{"compound": "tetragonal In3NSb2", "space_group": "I-4m2, No. 119", "method": "HSE06 hybrid DFT", "remark": "without LO-TO splitting", "ω_max(Γ) [cm-1]": 342}
{"compound": "cubic LiCuSe", "space_group": "F-43m, No. 216", "method": "SG4", "hole effective mass (harmonic mean over directions) [m_0]": 0.214, "Voigt–Reuss–Hill shear modulus [GPa]": 33.22, "VRH-averaged elastic modulus E [GPa]": 85.20, "C11 [GPa]": 98.14, "C12 [GPa]": 48.81}
{"compound": "trigonal Ni2Ga2Ge", "space_group": "P-3m1, No. 164", "method": "MS2", "calculated VBM–CBM gap [eV]": 0.00}
{"compound": "orthorhombic BeZn3SeTe3", "space_group": "Amm2, No. 38", "method": "MS2", "remark": "doubtful: it includes the strain energy of another functional's geometry", "heat of formation [eV/atom]": -0.47}
{"compound": "orthorhombic MgZn2O3", "space_group": "Imm2, No. 44", "method": "mBEEF", "V/N [Å³ per atom]": 12.0}
{"compound": "AlGa", "space_group": "R-3m", "method": "DFT (PBEsol)", "V/N [Å³ per atom]": 16.7}
{"compound": "LaZn", "space_group": "Pm-3m", "method": "r2SCAN meta-GGA", "electronic DOS in a window of about ±0.2 eV centered on the Fermi energy [states/eV per atom]": 1.013, "Fermi-surface average of vF [10⁵ m/s]": 4.027}
{"compound": "orthorhombic Nb2PtAu", "space_group": "Cmmm, No. 65", "method": "MACE-MPA-0 (machine-learned potential)", "incompressibility [GPa]": 221}
{"compound": "cubic Cs2LiIrO6", "space_group": "Fm-3m, No. 225", "method": "MACE-MPA-0+D3(BJ) (machine-learned potential)", "heat of formation [eV/atom]": -1.21}
{"compound": "orthorhombic Al4NP3", "space_group": "Amm2, No. 38", "method": "TASK", "CBM effective mass [m_0]": 0.27}
{"compound": "Ba2Rh2Si3Ge3", "space_group": "C2", "system": "-2.25% uniaxial strain along [001]", "method": "DFT (PBEsol)", "remark": "without LO-TO splitting", "ω_max(Γ) [cm-1]": 357}
{"compound": "YTi2InC", "space_group": "P4/mmm", "method": "N12", "heat of formation [eV/atom]": -0.43}
{"compound": "AuPSeS", "space_group": "P1", "method": "rVV10", "highest zone-center phonon frequency of the computed cell [cm-1]": 600.9, "mixing energy relative to AuPS2 and AuPSe2 in the Cm structure [meV atom⁻¹]": 4.280}
{"compound": "tetragonal mercury(I) fluoride", "space_group": "I4/mmm, No. 139", "method": "LDA+SOC", "remark": "without LO-TO splitting", "ω_max(Γ) [cm-1]": 357}
{"compound": "hexagonal SrCu3Si2", "space_group": "P6/mmm, No. 191", "system": "at the lattice parameters of SrPt3Si2", "method": "r2SCAN meta-GGA", "mean distance to the closest neighbouring atom [angstrom]": 2.628, "average of the 4 shortest interatomic distances from the Cu site [angstrom]": 2.495}
{"compound": "orthorhombic gallium orthoarsenate", "space_group": "Cmmm, No. 65", "method": "r2SCAN meta-GGA", "heat of formation [eV/atom]": -1.66, "experimental value": "GaAsO4 (P3121): formation enthalpy = -240.6 kcal/mol, or -1.739 eV/atom (298 K)"}
{"compound": "tetragonal ZrPt2Cu", "space_group": "I4/mmm, No. 139", "system": "at the lattice parameters of TiPt2Cu", "method": "rSCAN", "electronic DOS in a window of about ±0.2 eV centered on the Fermi energy [states/eV per atom]": 0.337, "Fermi-surface average of vF [10⁵ m/s]": 6.160}
{"compound": "cinnabar (HgS)", "space_group": "P3221", "method": "SCAN+rVV10", "V/N [Å³ per atom]": 24.6, "experimental value": "volume = 23.55 Å³/atom (diffraction)"}
{"compound": "tetragonal ordered Ga0.2Sc0.8N", "space_group": "I4/m, No. 87", "method": "DFT (PBEsol)", "remark": "without LO-TO splitting", "ω_max(Γ) [cm-1]": 570}
{"compound": "Mg2SrO3", "space_group": "P-3m1", "method": "DFT-LDA", "C13 [GPa]": 74.70, "C33 [GPa]": 299.2, "C44 [GPa]": 93.54, "Poisson's ratio (Hill)": 0.248, "longitudinal wave velocity of the polycrystalline aggregate [km/s]": 7.388, "transverse wave speed cT in a polycrystalline solid [km/s]": 4.276}
{"compound": "trigonal In2HfN3", "space_group": "P-3m1, No. 164", "method": "HSE06 hybrid DFT", "calculated VBM–CBM gap [eV]": 0.00}
{"compound": "tetragonal Ru2AgCu5", "space_group": "P4/mmm, No. 123", "method": "LDA (VWN)", "calculated VBM–CBM gap [eV]": 0.00}
{"compound": "In6P3NSb2", "space_group": "P3m1", "method": "r2SCAN meta-GGA", "minimum optical phonon frequency ω_min at the Γ point (imaginary modes negative) [cm-1]": 25.32}
{"compound": "trigonal CaAl2C2", "space_group": "P-3m1, No. 164", "method": "TASK", "CBM effective mass [m_0]": 0.39}